α-gadolinium metaborate was studied in an estimate of Ce³⁺'s light (PBEsol ΔSCF and a learned potential's force constants, scaled to measurement), where its estimated energy of Ce³⁺'s 5d-4f emission equals 4.35 eV.